{"formula": "LaNb2Ge2", "sg": "I4/mmm", "case": "(103) surface", "xc": "r2SCAN", "Ead (intact N2, r2SCAN) [eV]": -1.27}
{"formula": "monoclinic GeV3O9(010) slab", "sg": "Cc, #9", "xc": "r²SCAN+U", "H adsorption energy at an anion site [eV]": -1.16}
{"formula": "antifluorite dimagnesium carbide", "xc": "HSE06", "calculated Eg (direct) [eV]": 2.31}
{"formula": "cubic double perovskite strontium aluminum niobate", "xc": "G0W0@r²SCAN, before the exciton", "calculated Eg (G0W0, no excitonic correction) [eV]": 5.12}
{"formula": "trigonal LaLi3P2(0001) slab", "sg": "P-3m1, #164", "xc": "r2SCAN", "remark": "may be polar", "surface energy γ [J/m²]": 0.92}
{"formula": "orthorhombic CoFeMn2P2(010) slab", "sg": "Pmc2_1, #26", "xc": "r2SCAN", "vacuum work function [eV]": 3.97}
{"formula": "trigonal Hf3Sc2N4", "sg": "P-3m1, #164", "xc": "PBEsol", "shear modulus μ [GPa]": 129, "Young's modulus [GPa]": 322}
{"formula": "tetragonal Al3Pd5", "sg": "I4/mmm, #139", "xc": "r2SCAN", "bulk modulus K [GPa]": 173}
{"formula": "monoclinic CdMg2Te3(101) slab", "sg": "Cc, #9", "xc": "r²SCAN+rVV10", "surface energy γ [J/m²]": 0.44}
{"formula": "BaSi2-type barium digermanide", "xc": "r²SCAN+rVV10", "shear modulus μ [GPa]": 21, "Young's modulus [GPa]": 53}
{"formula": "monoclinic NbZr4Ca7O16", "sg": "Cm, #8", "xc": "r2SCAN", "density [g/cm3]": 4.51, "energy relative to the most stable decomposition products [meV atom⁻¹]": 99, "cohesive energy [eV per atom]": 6.51}
{"formula": "Nb2N3", "sg": "Pnma", "xc": "r2SCAN", "ΔHf [eV per atom]": -1.13}
{"formula": "trigonal MgBaO2", "sg": "P3_121, #152", "xc": "r2SCAN", "E_form of the lowest-energy stoichiometric antisite pair [eV]": 3.19}
{"formula": "orthorhombic AlZn2O2N(100) slab", "sg": "Cmc2_1, #36", "xc": "r2SCAN", "IE (semilocal DFT) [eV]": 5.91, "electron affinity (semilocal DFT) [eV]": 3.64}
{"formula": "trigonal GdLi3P2", "sg": "P-3m1, #164", "xc": "r2SCAN", "remark": "the magnetic order is undecided", "net spin moment [μB per atom]": 0.00}
{"formula": "monoclinic Zr2Sc6N(241) slab", "sg": "C2/c, #15", "xc": "r2SCAN", "surface energy γ [J/m²]": 1.33}
{"formula": "trigonal SnCsSbTe3", "sg": "P3m1, #156", "xc": "HSE06", "calculated bandgap energy [eV]": 0.82}
{"formula": "tetragonal InSb2Se", "sg": "P4/mmm, #123", "case": "compare: mixture", "xc": "BEEF-vdW", "remark": "relaxed again to a volume 8% larger than its try's", "E_f (BEEF-vdW) [eV per atom]": -0.134, "BEEF-vdW ensemble standard deviation of the formation energy [eV per atom]": 0.058, "spread of ΔE = E − E(competing-phase mixture) [meV atom⁻¹]": 43, "fraction of ensemble samples in which its formation from the competing phases is energetically favourable [%]": 0.00}
{"formula": "orthorhombic LuCaNaF6", "sg": "Imm2, #44", "xc": "r²SCAN+U, at the ground state's structure", "estimated EC − E_5d(Ce³⁺) [eV]": 1.57}
{"formula": "TmIn3", "sg": "Pm-3m", "xc": "r2SCAN", "remark": "4f moments left out", "net spin moment [μB per atom]": 0.00}
{"formula": "tetragonal Nb3Se2(001) slab", "sg": "I4/mmm, #139", "xc": "r²SCAN+rVV10", "surface energy γ [J/m²]": 0.25}
{"formula": "PbBi2NiO6", "sg": "P21/c", "xc": "r²SCAN+rVV10", "net spin moment [μB per atom]": 0.00}
{"formula": "CaLu2O4", "sg": "Cmcm", "xc": "r2SCAN", "shear modulus μ [GPa]": 70, "Young's modulus [GPa]": 180}
{"formula": "orthorhombic NbZrO4F", "sg": "P222_1, #17", "xc": "HSE06", "K_HSE06 [GPa]": 150, "shear modulus (HSE06) [GPa]": 68, "HSE06 Young's modulus [GPa]": 178}
{"formula": "orthorhombic Ti2GeSi3", "sg": "Pmmn, #59", "xc": "revTPSS", "ΔHf [eV per atom]": -0.66}
{"formula": "rhombohedral TaTmC2", "sg": "R-3m, #166", "xc": "r2SCAN", "density [g/cm3]": 12.20, "energy relative to the most stable decomposition products [meV atom⁻¹]": -75, "DOS(EF) [per eV per atom]": 0.13}
{"formula": "tetragonal Pd2ZrCa", "sg": "P4/mmm, #123", "xc": "r2SCAN", "volume per atom [Å^3/atom]": 20.6}
{"formula": "monoclinic Nb5TaC4", "sg": "C2/m, #12", "xc": "r2SCAN", "volume per atom [Å^3/atom]": 13.0}
{"formula": "B2 GaRu(110) slab", "sg": "Pm-3m, #221", "xc": "r²SCAN+rVV10", "surface energy γ [J/m²]": 2.22}
{"formula": "Hg2SiO4", "sg": "Fddd", "case": "scheme: MBD-FI, parts: layers", "xc": "HSE06+TS (on r²SCAN+D4's structures)", "HSE06+TS exfoliation energy [meV/Å²]": 44.8}
{"formula": "Ca2SiSe4", "sg": "Pnma", "xc": "an estimate of Ce³⁺'s light (PBEsol ΔSCF and a learned potential's force constants, scaled to measurement)", "predicted energy of the 5d–4f luminescence of Ce³⁺ [eV]": 2.36}
{"formula": "monoclinic Ni4Dy3Gd", "sg": "Pm, #6", "xc": "r2SCAN", "volume per atom [Å^3/atom]": 19.7}